Computed values

PET-OMat-S (machine-learned potential) predicts that SnSi4C5 in R3m (-1.6% uniaxial strain along [1-100]) has a V/N of 11.5 Å³/atom.
HSE gives cubic ScGe2TaO6 in Fm-3m a calculated minimum direct band gap of 2.788 eV.
GGA-PBE predicts that monoclinic Zr2NiZnAl2 in C2/m (-2% biaxial strain in the (001) plane) has a V/N of 16.6 Å³/atom.
GGA-PBE predicts that K2CuF4 in C2/m has a maximum spin magnetic moment on a single atom of 0.699 Bohr magnetons.
GGA-PBE gives orthorhombic Li2VNbO6 in Amm2 (remark: without LO-TO splitting) a highest-frequency Γ mode without LO–TO splitting of 928 cm^-1.
GGA-PBE gives tetragonal BaSrTiSnO6 in I-4 a lattice parameter a of 5.746 Å, a lattice constant c of 8.157 Å, a ρ_calc of 6.011 g/cm3 and an average nearest-neighbor distance of 2.154 Å.
GGA-PBE predicts that tetragonal Pb3HfNb2O9 in P4/mmm (on the lattice of Pb3HfTi2O9) has an electronic DOS in a window of about ±0.4 eV centered on the Fermi energy of 0.281 states/eV per atom.
GGA-PBEsol gives monoclinic ordered Sn0.5Ge0.5O2 in P2/c (-2.4% biaxial strain in the (100) plane) a V/N of 10.3 Å³/atom.
PBE+D3(BJ) gives trigonal As2InB3N6 in P3m1 (at 8 GPa) a ρ_calc of 4.975 g/cm3, an average nearest-neighbor distance of 1.768 Å and a mean bond length between the In site and its 3 nearest neighbours of 2.273 Å.
PET-OMat-S (machine-learned potential) predicts that hexagonal ScV2N2I in P-6m2 (remark: without LO-TO splitting) has a highest-frequency Γ mode without LO–TO splitting of 493 cm^-1.
GGA-PBE predicts that tetragonal NdCr4P4 in P4_2/nmc has a lattice parameter a of 5.758 Å and a lattice constant c of 7.633 Å.
GGA-PBE predicts that orthorhombic Ba2TiSnO6 in Pmm2 (-1.2% biaxial strain in the (100) plane) (remark: doubtful) has a harmonic mean of the directional hole effective masses of 1.108 mₑ.
r²SCAN gives Ca2CdCr3O9 in P21/m a calculated lowest unoccupied minus highest occupied band energy on the Brillouin-zone sampling grid (can exceed the band gap, 0 if smaller than 0.1 eV) of 0.00 eV.
rSCAN gives hexagonal ordered In0.5Ga0.5N in P6_3mc (at 6 GPa) a m_e* of 0.11 mₑ.
r²SCAN gives rhombohedral Sc4Al3N7 in R-3m (R-3m order with 43% unlike pairs) a formation energy per atom of -1.82 eV atom⁻¹.
LDA+U predicts that rhombohedral Bi2FeAlO6 in R-3 has a calculated bandgap energy of 1.54 eV.
In experiments on ZrZn2 (Fd-3m), the volume is 16.86 Å³/atom (diffraction). DFT-LDA gives MgCu2-type ZrZn2 a V/N of 15.5 Å³/atom.
HSE06@PBE predicts that monoclinic H2CdGeO4 in Pm has a calculated minimum direct band gap of 3.153 eV.
PET-OMAD-S+D3(BJ) (machine-learned potential) predicts that rhombohedral LaGaO3 in R-3c has a lowest q = 0 optical phonon frequency ν_opt (minus sign if imaginary) of 96.03 cm^-1.
r2SCAN+D3(BJ) predicts that trigonal ordered In0.75Ga0.25Se in P3m1 has a Hill-averaged shear modulus G_H of 16.11 GPa, an E_VRH of 40.47 GPa, an elastic constant C11 of 76.29 GPa, an elastic constant C12 of 24.57 GPa and an elastic constant C13 of 11.07 GPa.
LDA+U gives orthorhombic InCu3O2 in Cmme an electronic DOS in a window of about ±0.4 eV centered on the Fermi energy of 0.185 states/eV per atom.
WC predicts that rhombohedral ordered In0.75Al0.25As in R3m has a V/N of 27.2 Å³/atom.
PET-MAD-S 1.6 (machine-learned potential) predicts that SnSi2 in Fm-3m has a V/N of 22.7 Å³/atom.
GGA-PBEsol gives monoclinic Pb2TeSeO6 in Pm (-1% uniaxial strain along [010]) a lattice parameter a of 4.439 Å, a b-axis length of 5.616 Å, a lattice constant c of 6.694 Å, a ρ_calc of 7.386 g/cm3, an average nearest-neighbor distance of 1.943 Å and a d_min(O–first shell) of 1.704 Å.